Formula	Space group	experiment	Method	Remark	net magnetization [Bohr magnetons per atom]
Heusler Ru2MnSi	Fm-3m	-	B3LYP	in its own antiferromagnetic order	0.00
siderite (ferrous carbonate)	-	-	DFT (LDA)	in its own antiferromagnetic order	0.00
monoclinic CrCl3 (chromium trichloride)	#12	CrCl3 (rhombohedral low-temperature phase, R-3): saturation moment per atom = 0.75 μB (in a saturating field, 2 K, magnetization)	DFT-PBE	-	0.75
berthierite (FeSb2S4)	-	-	LAK	in its own antiferromagnetic order	0.00
monoclinic W18O49 (tungsten violet oxide)	#10	-	revTPSS	-	0.00
orthorhombic V-Au compound VAu2	#63	-	rVV10	in its own antiferromagnetic order	0.00
spinel trinickel tetrasulfide	-	-	vdW-DF2	-	0.00
layered perovskite Sr2RuO4	I4/mmm	-	r2SCAN0	in its own antiferromagnetic order	0.00
hcp thulium	-	saturation moment per atom = 7 μB (extrapolated to 0 K)	revTPSS	4f moments left out	0.00
full-Heusler Co2FeGa	-	saturation moment per atom = 1.292 μB	vdW-DF-cx	-	1.25
La5Ge3	P63/mcm	-	revTPSS	-	0.00
cubic Ca3Fe2Si3O12	#230	-	r2SCAN+D4	in its own antiferromagnetic order	0.00